First-principles data

A K-for-Sr substitution (KSr) in monoclinic LiSrBO3 in P21/c (substituted fraction x = 1/4) was studied in HSE06 hybrid DFT, where its calculated widest DOS gap near the Fermi level EF equals 5.635 eV, its calculated electronic gap between occupied and empty levels equals 0.061 eV, its net spin magnetisation per cell equals 1 μB and its maximum local spin moment equals 0.221 μB. When LiSrBO3 (P21/c) is measured, the optical gap is 5.81 eV (powder, sol-gel phosphor host, Gd-doped samples studied, diffuse reflectance).
Within HSE12, monoclinic KICl2 in C2/c is found to have a calculated widest DOS gap near the Fermi level EF of 3.878 eV and a calculated electronic gap between occupied and empty levels of 3.878 eV.
Within HISS, an As-for-Bi substitution (AsBi) in mullite-type Bi2Fe4O9 (substituted fraction x = 1/4) (remark: not the ground state) is found to have a calculated widest DOS gap near the Fermi level EF of 3.701 eV, a calculated electronic gap between occupied and empty levels of 3.701 eV, a net spin magnetisation per cell of 40 μB and a maximum local spin moment of 4.233 μB. In experiments on undoped Bi2Fe4O9 (mullite-type, Pbam), the optical gap is 2.13 eV (powder, direct transition, calcined above 873 K, diffuse reflectance).
A Ge-for-Si substitution (GeSi) in langasite-type Sr3Fe3Si2NbO14 (substituted fraction x = 1/6) was studied in BLYP (remark: not the ground state), where its calculated widest DOS gap near the Fermi level EF equals 0.771 eV and its calculated electronic gap between occupied and empty levels equals 0.771 eV.
Within HSE06+D3(BJ), a Si-for-As substitution (SiAs) in orthorhombic SbAsTe3 in Pnma (substituted fraction x = 1/8) (remark: doubtful) is found to have a calculated widest DOS gap near the Fermi level EF of 0.286 eV.
A Bi-for-Zn substitution (BiZn) (site 4 of 4) in trigonal ordered Mg0.5Zn0.5S0.875Se0.125 in P3m1 (substituted fraction x = 1/12) was studied in DFT (PBEsol), where its calculated widest DOS gap near the Fermi level EF equals 1.426 eV and its calculated electronic gap between occupied and empty levels equals 0.374 eV.
Within GW (G₀W₀@r2SCAN), a neutral missing S atom (VS) (next to 3 Hg and 1 Mg) in monoclinic MgHg3Zn2S6 in Cm (simulation box of 36 atoms) is found to have a calculated widest DOS gap near the Fermi level EF of 2.236 eV and a calculated electronic gap between occupied and empty levels of 2.236 eV.
rhombohedral Rb3WO3F3 in R3 was studied in HSE06 hybrid DFT, where its calculated widest DOS gap near the Fermi level EF equals 6.216 eV and its calculated electronic gap between occupied and empty levels equals 6.216 eV.
Within DD-RSH-CAM, triclinic SnC2N2S2 in P-1 is found to have a calculated widest DOS gap near the Fermi level EF of 3.851 eV and a calculated electronic gap between occupied and empty levels of 3.851 eV. Experimentally, it has an optical gap of 3.37 eV (powder, diffuse reflectance).
A Cd-for-Ni substitution (CdNi) in rhombohedral Ba3NiO4 in R-3c (substituted fraction x = 1/4) was studied in BEEF-vdW (remark: doubtful), where its calculated widest DOS gap near the Fermi level EF equals 0.760 eV.
Cd substituting for Ga in In5GaP2As4 in P3m1 (1 in 4) was studied in HSE06 hybrid DFT, where its calculated widest DOS gap near the Fermi level EF equals 0.598 eV and its calculated electronic gap between occupied and empty levels equals 0.000 eV.
Within r2SCAN meta-GGA, a neutral missing Te atom (VTe) (site 2 of 4) in monoclinic MgCd2SeTe2 in Cm (simulation box of 36 atoms) is found to have a calculated widest DOS gap near the Fermi level EF of 1.663 eV and a calculated electronic gap between occupied and empty levels of 1.663 eV.
Ga2Al2P3As in Cmm2 was studied in SCAN, where its calculated widest DOS gap near the Fermi level EF equals 1.595 eV and its calculated electronic gap between occupied and empty levels equals 1.595 eV.
Within DD-RSH-CAM, Na2UTeO7 in Ama2 is found to have a calculated widest DOS gap near the Fermi level EF of 5.832 eV and a calculated electronic gap between occupied and empty levels of 5.832 eV.
Within HSE06 hybrid DFT, a neutral H interstitial in CsAgZrF6 in P312 (27-atom cell) is found to have a calculated widest DOS gap near the Fermi level EF of 3.472 eV, a calculated electronic gap between occupied and empty levels of 1.833 eV, a net spin magnetisation per cell of 1 μB and a maximum local spin moment of 0.211 μB.
A neutral missing S atom (VS) (next to 2 Ca and 4 Pb) in tetragonal CaPb4S5 in I4/m (simulation box of 40 atoms) was studied in DD-RSH-CAM, where its calculated widest DOS gap near the Fermi level EF equals 0.842 eV and its calculated electronic gap between occupied and empty levels equals 0.842 eV.
A neutral missing O atom (VO) (site 3 of 3) in monoclinic BaCrSeO6 in C2 (simulation box of 27 atoms) was studied in TPSSh, where its calculated widest DOS gap near the Fermi level EF equals 1.523 eV, its calculated electronic gap between occupied and empty levels equals 1.523 eV, its net spin magnetisation per cell equals 4 μB and its maximum local spin moment equals 1.923 μB.
A C-for-Si substitution (CSi) in wurtzite-stannite Cu2ZnSiS4 (substituted fraction x = 1/4) was studied in DFT (PBEsol), where its calculated widest DOS gap near the Fermi level EF equals 1.192 eV and its calculated electronic gap between occupied and empty levels equals 1.192 eV. In experiments on undoped Cu2ZnSiS4 (orthorhombic, wurtzite-derived, Pmn21), the band gap is 3.25 eV.
A neutral missing Cd atom (VCd) (site 1 of 3) in monoclinic ordered Cd0.375Hg0.125Zn0.5S in Pm (simulation box of 32 atoms) was studied in r2SCAN+SOC, where its calculated widest DOS gap near the Fermi level EF equals 1.596 eV and its calculated electronic gap between occupied and empty levels equals 0.000 eV.
Ag2S in Cmcm was studied in r2SCAN meta-GGA, where its calculated widest DOS gap near the Fermi level EF equals 1.545 eV and its calculated electronic gap between occupied and empty levels equals 1.545 eV. In experiments on Ag2S (α, P21/c), the band gap is 0.9 eV (bulk, approximate value).
A Ge-for-O substitution (Ge_O) (site 7 of 9) in monoclinic Ba2V3O9 in P21 (substituted fraction x = 1/18) was studied in HSE06 hybrid DFT (remark: doubtful), where its calculated widest DOS gap near the Fermi level EF equals 1.434 eV, its calculated electronic gap between occupied and empty levels equals 1.434 eV, its net spin magnetisation per cell equals 2 μB and its maximum local spin moment equals 1.730 μB.
A sheet of MgPSe3 was studied in DFT-LDA, where its calculated widest DOS gap near the Fermi level EF equals 2.069 eV and its calculated electronic gap between occupied and empty levels equals 2.069 eV.
Within vdW-DF3-opt2, an Y-for-Ba substitution (YBa) (site 2 of 3) in 6H-Ba4Ta2O9 in P63/m (substituted fraction x = 1/8) is found to have a calculated widest DOS gap near the Fermi level EF of 3.644 eV and a calculated electronic gap between occupied and empty levels of 0.000 eV.
orthorhombic Sc4In3N7 in Imm2 was studied in MS-PBEl, where its calculated widest DOS gap near the Fermi level EF equals 1.412 eV and its calculated electronic gap between occupied and empty levels equals 1.412 eV.